Simulation summary

Compound; Space group; Case; Functional; Remark; Calculated band gap [eV]; experiment
InAlSb2; R3m; (11-20) surface, 4.5 Å film; HSE06@PBE; -; 1.80; -
rhombohedral MgSiO3; R32; -; HSE06@PBE; -; 6.79; MgSiO3 (enstatite, Pbca): band gap 8.8 eV (300 K, normal-incidence specular reflectance)
h-MgO; P63/mmc; (11-20) surface, 10.5 Å film; LAK; -; 3.60; bulk MgO (magnesia, Fm-3m): band gap 7.8 eV
CdTe; -; -; HSE06@PBE; -; 1.60; band gap 1.45 eV (bulk)
orthorhombic WP; -; (1 0 0) surface, 5.7 Å film; vdW-DF-C09; -; 0.00; bulk WP (B31, Pnma): band gap 0 eV (a metal, no gap)
rock-salt CdS; Fm-3m; -; HSE06 hybrid DFT; -; 1.25; CdS (phase not stated): band gap 2.4 eV (bulk crystal)
half-Heusler TaFeSb; -; -; HSE06 hybrid DFT; -; 1.60; band gap 0.53 eV (room-temperature FTIR reflectance)
GaTaO4; I41/amd; -; HSE06@PBE; -; 5.74; GaTaO4 (P2/c): band gap 4.61 eV (powder, diffuse reflectance)
MgZnO2; -; (110) film, about 8 Å thick ({100} on the underlying cubic axes); HSE06@PBE; -; 2.98; -
monoclinic Ni2GeSi; P21; (1 0 0) surface, 14.0 Å film; r²SCAN+rVV10; -; 0.00; -
monoclinic Al4Ga2NP2As3; Cm; -; r²SCAN+D3(BJ); -; 0.36; -
trigonal InGaSe2; P3m1; two-dimensional structure, 3 layers; r2SCAN meta-GGA; -; 1.21; -
monoclinic Pb3SnO4; Pm; two-dimensional structure, 2 layers; HSE06@PBE; -; 2.52; -
monoclinic Ru2GeSi; P21; -; HSE06 hybrid DFT; doubtful: the step to a band edge, which was taken from another method's bands, may not hold here; 0.62; RuSi0.5Ge0.5 (alloy, P213): band gap 0.2 eV (electrical transport)
orthorhombic Ta2WCN2; Amm2; -; DFT (PBE); -; 0.00; -
zinc-blende AlP; -; -; GW (G0W0 from PBE); -; 2.24; band gap 2.45 eV (300 K, indirect absorption edge)
monoclinic MgCuClBr3; Cm; two-dimensional structure, 1 layer; PBE+D3(BJ); doubtful: the gap is so narrow that the bands may be crossed or inverted; 0.07; -
2H-SnS2; P-3m1; two-dimensional structure, 4 layers; HSEsol; -; 2.17; SnS2 (P-3m1): band gap 2.27 eV (monolayer)
CaO; -; thin film exposing the (001) face, about 14 Å thick, with Sr for the outermost Ca; HSE06 hybrid DFT; -; 2.82; -
zinc-blende SnC; F-43m; -; HSE06+D3(BJ); -; 1.68; -
monoclinic Fe2SSe; P21/m; -; DFT-LDA; doubtful; 0.00; -
monoclinic PbGeO3; C2/m; (0 0 1) surface, 6.7 Å film; HSE06@PBE; -; 2.97; PbGeO3 (phase not stated): optical gap 3.94 eV (powder, nanostructure, flower-like microstructures of nanorods 100-300 nm wide, optical absorption edge)
monoclinic HfZrP2Cl2; Pm; two-dimensional structure, 2 layers; DFT-LDA; -; 1.22; -
thortveitite-type Mg2As2O7; C2/m; (110) surface, 10.3 Å film; HSE06@PBE; doubtful: the cells may differ in a second way, such as a distortion that only some of them made, so their differences needn't come from the stated change; 5.06; -
AlAs; -; -; GW (G0W0 from PBE); -; 1.94; band gap 2.2 eV (298 K)
B2 AuMg; Pm-3m; (1 1 0) surface, 13.8 Å film; DFT-LDA; -; 0.00; -
HfB2; -; thin film exposing the (11-20) face, about 8 Å thick, with Lu for the outermost Hf; rev-vdW-DF2; -; 0.00; -
RbAu4In2; I4/mcm; (101) surface, 12.1 Å film; DFT (PBEsol); -; 0.00; -
cubic AuBi2; Fm-3m; (1 1 1) surface, 12.3 Å film; DFT (PBE); -; 0.00; -
rhombohedral Ag2ClBr; R-3m; (11-20) surface, 3.9 Å film; HSE06@PBE; -; 2.95; -
rock-salt MgS; Fm-3m; (110) surface, 11.0 Å film; HSE06@PBE; -; 2.80; -
trigonal Ge2Sc2S5; P-3m1; two-dimensional structure, 2 layers; AM05; -; 0.92; -